DFT results

Formula  Symmetry  System  observed  Functional  Remark  Result
rock-salt SnTe  Fm-3m  (001) surface, 12.6 Å film  -  HSEsol  -  ionization potential 4.20 eV
PdAuIn8  C222  -  -  PBEsol  -  density of states within about 0.4 eV of the Fermi level 0.465 states/eV per atom
trigonal FeI₂  P3̄m1, No. 164  -  formation enthalpy -24.2 kcal/mol (298 K)  rev-vdW-DF2  not the ground state  formation energy -0.36 eV/atom
wurtzite AlN  P63mc  (11-20) surface, 4.7 Å film  AlN (P63mc): electron affinity 1.9 eV  AM05  -  electron affinity 3.25 eV
Mn2FeNi  P4mm  (110) surface, 3.5 Å film  -  MEAM (force field)  -  surface energy 1.79 J/m2
rock-salt ZrC  Fm3̄m, No. 225  (1 1 0) surface plane, 9.9 Å slab  -  PBEsol  -  density of states within about 0.2 eV of the Fermi level 0.335 states/eV per atom
orthorhombic Ta₂O₅  Cmmm, No. 65  (0 1 0) surface plane, 19.7 Å slab  Ta2O5 (phase not stated): electron affinity 3.2 eV  vdW-DF-cx  -  electron affinity 4.70 eV
Mo3B2  P4/mbm  -  a = 6.002, c = 3.146 Å (D5a, tetragonal), density 9.07 g/cm³ (tetragonal, theoretical density from lattice)  PBE  -  lattice constant a 6.024 Å; lattice constant c 3.161 Å; density 8.961 g/cm³; mean distance to the nearest neighbour 2.199 Å; shortest distance between two atoms 1.920 Å
rock-salt CdS  Fm3̄m, No. 225  -  CdS (P63mc): Young's modulus 45 GPa, Poisson's ratio 0.364 (isotropic average of measured elastic constants); CdS (hexagonal, P63mc): shear modulus 15 GPa (293 K, polycrystal average from single-crystal data)  PBEsol  -  shear modulus (Hill average) 37.96 GPa; Young's modulus (Hill average) 99.00 GPa; elastic constant C11 143.0 GPa; elastic constant C12 54.67 GPa; elastic constant C44 34.32 GPa; Poisson's ratio (Hill average) 0.304
rhombohedral WSiC₂  R3m, No. 160  -  -  PBE+rVV10L  -  density of states within about 0.2 eV of the Fermi level 0.392 states/eV per atom; mean Fermi velocity 3.421 10⁵ m/s
TiNbGeSi3  C2  (100) surface, 4.2 Å film  -  r2SCAN  doubtful: it includes the strain energy of another functional's geometry  surface energy 1.56 J/m2
AlBN2  -  sheet  -  r2SCAN+D4  -  ionization potential 5.45 eV
hexagonal InFeO₃  P6₃/mmc, No. 194  neutral Fe-on-In antisite defect (Fe(In)), calculated in a cell of 30 atoms  -  LDA  -  density of states within about 0.4 eV of the Fermi level 0.600 states/eV per atom; spin polarisation near the Fermi level -70.64 %; net spin moment of the cell 16.41 μB; largest spin moment on one atom 2.277 μB
Si₃N₄  -  (0001) thin film, around 7 angstroms thick, outermost nitrogen swapped out for arsenic  -  PW91  -  electron affinity 4.23 eV
cubic Hf₄CN₃  Pm3̄m, No. 221  S on the N site (S(N)), 1 out of 12  -  PBE  -  density of states within about 0.4 eV of the Fermi level 0.281 states/eV per atom
trigonal AgCu₂  P3̄m1, No. 164  In on the Ag site (In(Ag)), 1 out of 9  -  PBEsol  doubtful  density of states within about 0.4 eV of the Fermi level 0.317 states/eV per atom
trigonal CdGeN₂  P3m1, No. 156  C on the N site (C(N)) (next to 1 Ge), C doping level: 5.56%  -  PBE+rVV10L  -  density of states within about 0.4 eV of the Fermi level 0.162 states/eV per atom
tetragonal CoRuAl₂  P4/mmm, No. 123  (1 1 0) surface plane, 4.1 Å slab  -  PW91  doubtful: it includes the strain energy of another functional's geometry  surface energy 2.39 J/m2
VCoSi  F-43m  Ge substituting for Si, 1 in 8  -  PBE  -  substitution energy 0.49 eV
tetragonal Ca₂CuO₂Cl₂  I4/mmm, No. 139  (1 0 0) surface plane, 9.6 Å slab  -  PBEsol  -  surface energy 0.89 J/m2
hexagonal ordered Ti₂Ga₀.₅Al₀.₅C  P6̄m2, No. 187  N on the C site (N(C)), 1 out of 8  -  PBEsol  -  lattice constant a 3.035 Å; lattice constant c 13.43 Å; mean distance from the doped site to its 6 nearest neighbours 2.074 Å; change in volume per atom -0.665 %
orthorhombic Y₂AlSi₂  Immm, No. 71  (1 0 0) surface plane, 6.1 Å slab  -  PBE  -  work function 3.60 eV
tetragonal ordered Ge₂.₅Si₀.₅N₄  I4̄, No. 82  C on the N site (C(N)) (next to 3 Ge), 1 out of 16  -  PBE+D3(BJ)  -  net spin moment of the cell 0.999 μB; largest spin moment on one atom 0.367 μB
orthorhombic ordered PdGe₀.₅Si₀.₅  Pmma, No. 51  (1 0 0) surface plane, 9.8 Å slab  -  PBE  -  work function 4.64 eV